{"compound": "hexagonal As2Mg4Te", "space_group": "P6_3/mmc", "method": "HSE06", "theoretical Eg [eV]": 1.51}
{"compound": "tetragonal intermetallic BaSc5Ru4", "space_group": "P4/nmm", "method": "PBEsol", "theoretical Eg [eV]": 0.00}
{"compound": "tetragonal Ba4O9Sr", "space_group": "I4/mmm", "method": "r2SCAN", "theoretical Eg [eV]": 2.34}
{"compound": "monoclinic BaKO24Si8Ti4", "space_group": "C2/m", "method": "r2SCAN", "theoretical Eg [eV]": 0.00}
{"compound": "orthorhombic praseodymium rhodium sulfide (PrRhS3)", "space_group": "Cmcm", "method": "r2SCAN", "remark": "4f levels left out", "theoretical Eg [eV]": 0.58}
{"compound": "Bi2Zr5O13", "space_group": "P21/c", "method": "HSE06", "theoretical Eg [eV]": 3.59}
{"compound": "Cs2AgSbBr6 double perovskite", "space_group": "Fm-3m", "method": "HSE06", "theoretical Eg [eV]": 1.48, "experiment": "band gap = 1.64 eV (double perovskite, indirect)"}
{"compound": "rhombohedral scandium nickel silicide (Sc6Ni15Si7)", "space_group": "R-3m", "method": "r2SCAN", "theoretical Eg [eV]": 0.00}
{"compound": "Ag3PbRu4O12", "space_group": "R3m", "method": "r2SCAN", "theoretical Eg [eV]": 0.00}
{"compound": "triclinic Ge16O47SeTi8", "space_group": "P1", "method": "HSE06", "theoretical Eg [eV]": 3.46}
{"compound": "orthorhombic GeHf3N", "space_group": "Cmcm", "method": "r2SCAN", "theoretical Eg [eV]": 0.00}
{"compound": "triclinic MoS24Sc23Se24", "space_group": "P1", "method": "HSE06", "theoretical Eg [eV]": 1.80}
{"compound": "rhombohedral tantalum beryllium boride (Ta3BeB5)", "space_group": "R32", "method": "r2SCAN", "theoretical Eg [eV]": 0.00}
{"compound": "TaNbO5", "space_group": "P21/m", "method": "HSE06", "theoretical Eg [eV]": 3.66}
{"compound": "RaHf8C2N8", "space_group": "P2/m", "method": "r2SCAN", "theoretical Eg [eV]": 0.00}
{"compound": "monoclinic ordered LiBa0.5Sr0.5GaN2", "space_group": "P2_1", "method": "HSE06", "theoretical Eg [eV]": 2.82}
{"compound": "orthorhombic Ga2N4SiZn", "space_group": "Pmn2_1", "method": "HSE06", "theoretical Eg [eV]": 4.13}
{"compound": "tetragonal lithium calcium zirconium fluoride (Li2CaZrF8)", "space_group": "I-4m2", "method": "HSE06", "theoretical Eg [eV]": 8.79}
{"compound": "rhombohedral Se3SiTb", "space_group": "R-3", "method": "HSE06", "remark": "4f levels left out", "theoretical Eg [eV]": 2.17}
{"compound": "Sb4Te2Se", "space_group": "R-3m", "method": "HSE06", "theoretical Eg [eV]": 0.00}
{"compound": "cubic As2BaGeO6", "space_group": "Pa-3", "method": "r2SCAN", "theoretical Eg [eV]": 2.88}
{"compound": "triclinic cesium mercury tin sulfide (Cs2HgSnS4)", "space_group": "P-1", "method": "HSE06", "theoretical Eg [eV]": 3.07}
{"compound": "rhombohedral bismuth indium fluoride (BiInF6)", "space_group": "R-3", "method": "HSE06+D3", "theoretical Eg [eV]": 5.75}
{"compound": "Zn3Sn3As2P4", "space_group": "I-42d", "method": "DD-r²SCANH with spin-orbit coupling", "theoretical Eg [eV]": 1.34}
{"compound": "B27 SiTi", "method": "r2SCAN", "theoretical Eg [eV]": 0.00, "experiment": "band gap = 0 eV (metallic, no gap)"}
{"compound": "monoclinic aluminum telluride (AlTe)", "space_group": "C2/m", "method": "DD-RSH-CAM with spin-orbit coupling", "theoretical Eg [eV]": 2.31}
{"compound": "Li5Ge2BO8", "space_group": "P1", "method": "B3LYP", "theoretical Eg [eV]": 6.34}
{"compound": "triclinic ordered GeSe0.75S0.25", "space_group": "P-1", "method": "DD-RSH-CAM with spin-orbit coupling", "theoretical Eg [eV]": 1.39, "experiment": "GeSe0.75S0.25 (alloy, Pnma): band gap = 1.27 eV (nanostructure, diffuse reflectance)"}
{"compound": "monoclinic tantalum vanadium sulfide (Ta5V16S40)", "space_group": "P2/m", "method": "HSE06", "theoretical Eg [eV]": 0.00}
{"compound": "tetragonal tantalum indium telluride (Ta8InTe)", "space_group": "P4/mmm", "method": "r²SCAN+rVV10", "theoretical Eg [eV]": 0.00}
{"compound": "triclinic MnO14Rb3Rh2Sn4", "space_group": "P-1", "method": "HSE06", "theoretical Eg [eV]": 2.99}
{"compound": "Tl3AsO4", "space_group": "P63", "method": "HSEsol", "theoretical Eg [eV]": 3.28}